{"compound": "Ga2RhSc4Zn", "space_group": "R-3m", "system": "neutral Zn-on-Ga antisite defect, relative to the pure elements, supercell of 32 atoms", "method": "vdW-DF2", "remark": "doubtful: it includes the strain energy of another functional's geometry", "formation energy E_f [eV]": 0.1}
{"compound": "Co2HfIn2Ni2Zr", "space_group": "P-4m2", "method": "HSE12s", "remark": "doubtful", "energy relative to the composition-weighted average of HfCoNiIn and ZrCoNiIn in their F-43m forms [meV/atom]": -34.49}
{"compound": "AlAs3BGa", "space_group": "Imm2", "method": "TPSSh", "computed band gap [eV]": 1.3}
{"compound": "Al3CoRu2", "space_group": "Fmmm", "system": "Zn-on-Al substitution (next to 2 Co and 6 Ru), 1-in-12 replacement", "method": "PET-MAD-S 1.6 (machine-learned potential)", "substitution energy E_sub [eV]": 1.7}
{"compound": "Al2Ga6S3Se5", "space_group": "P3m1", "system": "neutral interstitial H atom, relative to the pure elements, supercell of 48 atoms", "method": "rVV10", "formation energy E_f [eV]": 1.5}
{"compound": "Ga5In3Sb8", "space_group": "P-4m2", "method": "HSE06", "computed maximum gap around the Fermi energy [eV]": 0.399, "computed HOMO-LUMO gap [eV]": 0.399}
{"compound": "GaLaPd", "space_group": "P-6m2", "system": "Pt-on-Pd substitution, x_Pt = 16.7%", "method": "r2SCAN+SOC", "DOS near EF (about ±0.4 eV) [states/eV per atom]": 0.704}
{"compound": "CaMgS2", "space_group": "Cmcm", "system": "(001) surface plane, 16.4 Å thick layer", "method": "HSE06", "surface energy σ [J/m2]": 0.3}
{"compound": "Al2OSc6", "space_group": "Fm-3m", "system": "(111) surface plane, 10.1 Å thick layer", "method": "r2SCAN+rVV10", "surface energy σ [J/m2]": 1.6}
{"compound": "AgBa4Ca", "space_group": "P4/mmm", "system": "(110) surface plane, 11.6 Å thick layer", "method": "PBEsol", "WF [eV]": 2.4}
{"compound": "V-phase AlSc2Si2", "system": "(100) surface plane, 9.8 Å thick layer", "method": "r2SCAN", "computed band gap [eV]": 0.0}
{"compound": "Bi2NiPt", "space_group": "P-3m1", "system": "(11-20) surface plane, 8.5 Å thick layer", "method": "r2SCAN+rVV10", "WF [eV]": 4.4}
{"compound": "ZrSe2 (zirconium diselenide)", "space_group": "P4/nmm", "method": "r2SCAN+D3(BJ)+SOC", "computed maximum gap around the Fermi energy [eV]": 0.520, "computed HOMO-LUMO gap [eV]": 0.520, "experiment": "ZrSe2 (P-3m1): band gap = 1.12 eV (single crystal, optical absorption)"}
{"compound": "AlAu2Pd2", "space_group": "I4/mmm", "system": "Sn-on-Al substitution, 1-in-5 replacement", "method": "r2SCAN+D3(BJ)", "substitution energy E_sub [eV]": 1.5}
{"compound": "Au2Ga2MgSr", "space_group": "P-3m1", "system": "(10-10) surface plane, 15.4 Å thick layer", "method": "LDA", "computed band gap [eV]": 0.0}
{"compound": "Ga4Al4N7P", "space_group": "Cm", "system": "neutral P interstitial, 32-atom cell, from the pure elements", "method": "r2SCAN+D3(BJ)-ATM", "formation energy E_f [eV]": 5.2}